Computed values

Q: What does r2SCAN meta-GGA give for CsNaAs2O6 [P1]?
A: The volume per atom is 19 Å³/atom.

Task: estimate the r²SCAN+U result for Mn2O6V [P-1, triclinic].
Answer: ρ 4.03 g/cm3 and E_compound − E_competing phases 42 meV/atom

Q: What does r2SCAN meta-GGA give for In2O4Sr [Pnma, orthorhombic]?
A: The volume per atom is 13 Å³/atom.
When In2O4Sr (Pnma) is measured, the volume is 13.10 Å³/atom (diffraction).

Q: What does r²SCAN+U give for Co3O12Sr3Te2 [R3, rhombohedral]?
A: The volume per atom is 12 Å³/atom.

Q: What does r2SCAN meta-GGA give for EuSbO4 [P21/c]?
A: The E_form is -2.3 eV/atom.

Task: estimate the r²SCAN+U result for Cr3Mg2O8Sc [C2, monoclinic].
Answer: volume per atom 11 Å³/atom

Task: estimate the r²SCAN+rVV10 result for Cl3CrK4Se2 [P3m1, trigonal] (remark: the magnetic order is undecided).
Answer: maximum local moment m_max 3.12 μB, μ0M 0.13 T and energy of the lowest non-ferromagnetic order relative to the ferromagnetic state 0.0 meV per magnetic atom

Task: estimate the r2SCAN meta-GGA result for KS2Sm [R-3m, rhombohedral] (remark: 4f moments left out).
Answer: magnetic moment per atom 0.0 Bohr magnetons per atom

Q: What does r2SCAN meta-GGA give for CrF6Zn [R-3, rhombohedral]?
A: The ρ is 4.02 g/cm3, the E_compound − E_competing phases is -38 meV/atom and the cohesion energy is 3.97 eV/atom.

Task: estimate the DFT (PBE) result for B2H7Li [I-4, tetragonal].
Answer: volume per atom 12 Å³/atom

Q: What does r²SCAN+U give for CuFeLa2O6 [P21/c, monoclinic]?
A: The theoretical smallest direct gap is 0.92 eV.

Task: estimate the r²SCAN+rVV10 result for TiHCl [R-3m].
Answer: theoretical band gap Eg 0.0 eV

Q: What does r2SCAN meta-GGA give for Pb2Pd3S2 [C2/c, monoclinic]?
A: The E_form is -0.5 eV/atom.

Task: estimate the DFT (PBE) result for Zr2TaC2H2 [R-3m, rhombohedral].
Answer: theoretical band gap Eg 0.0 eV

Task: estimate the DFT (PBE) result for CuSe4Zr4 [P-43m, cubic].
Answer: magnetic moment per atom 0.0 Bohr magnetons per atom

Q: What does r²SCAN+rVV10 give for HgSb2Te5Tl2 [R3m, rhombohedral]?
A: The volume per atom is 34 Å³/atom.

Task: estimate the r2SCAN meta-GGA result for Ni2Si2TaZr [P-62m, hexagonal].
Answer: bulk modulus 196 GPa

Q: What does DFT (PBE) give for BHf [R-3m, rhombohedral]?
A: The volume per atom is 13 Å³/atom.

Q: What does PBE force theorem, Monte Carlo give for CMn3N [I4mm, tetragonal] (transition: Néel)?
A: The AFM transition temperature T_N from force-theorem Jij is 880 K.

Q: What does r2SCAN meta-GGA give for NO2Si [I41/amd, tetragonal]?
A: The volume per atom is 15 Å³/atom.

Q: What does r2SCAN meta-GGA give for Ca2HIO6 [P1]?
A: The E_form is -1.7 eV/atom.

Q: What does r²SCAN+D4 give for Li4BiSe2Br3 [R-3m]?
A: The E_form is -1.4 eV/atom.

Task: estimate the r²SCAN+U result for FeMn2NaO4 [I-4, tetragonal].
Answer: E_form -1.9 eV/atom

Task: estimate the r²SCAN linear response result for wurtzite MnO [P63mc, hexagonal].
Answer: Curie-Weiss temperature from linear response -1337 K
As measured, MnO (fcc, Fm-3m) has a Curie-Weiss temperature of -610 K.